DFT results

According to HSE06@PBE, SnSiO4 (F-43m) has a calculated band gap of 4.69 eV. At the DFT (PBEsol) level, a 2D sheet of HfSSe shows a calculated band gap of 0.66 eV. According to DFT (PBE), Y2Se2HI (Pmm2) (+3% biaxial strain in the (010) plane) has a calculated band gap of 0.20 eV. According to DFT (PBE), La2SSe2 (P-6m2) has a calculated band gap of 1.29 eV. According to DFT-LDA, Au3CuSn4 (C2/m) (-3% biaxial strain in the (001) plane) has a calculated band gap of 0.00 eV. At the DFT (PBE) level, BaTiS3 (P4mm) shows a calculated band gap of 0.00 eV. Measurements on BaTiS3 (quasi-1D hexagonal, P63cm) find a band gap of 0.35 eV (polarised infrared transmission). According to PBE0, MoVTaO8 (P1) (remark: doubtful: the cell's symmetry or starting geometry may have kept it from a lower structure) has a calculated band gap of 3.09 eV. At the LAK level, TiHf2C3 (Immm) shows a calculated band gap of 0.00 eV. According to GFN1-xTB (tight binding), SnSi9C2 (Cm) (-3% uniaxial strain along [010]) has a calculated band gap of 0.00 eV. According to optB88-vdW, RuFe7 (P-6m2) (at 16 GPa) has a calculated band gap of 0.00 eV. According to DFT-LDA, SnSSe (P6_3mc) (-0.8% biaxial strain in the (0001) plane) has a calculated band gap of 0.41 eV. Measurements on SnSSe (alloy, P-3m1) find a band gap of 1.59 eV (nanostructure, diffuse reflectance). At the PBE+D4 level, Cu7NaO4 (C2/m) shows a calculated band gap of 0.71 eV.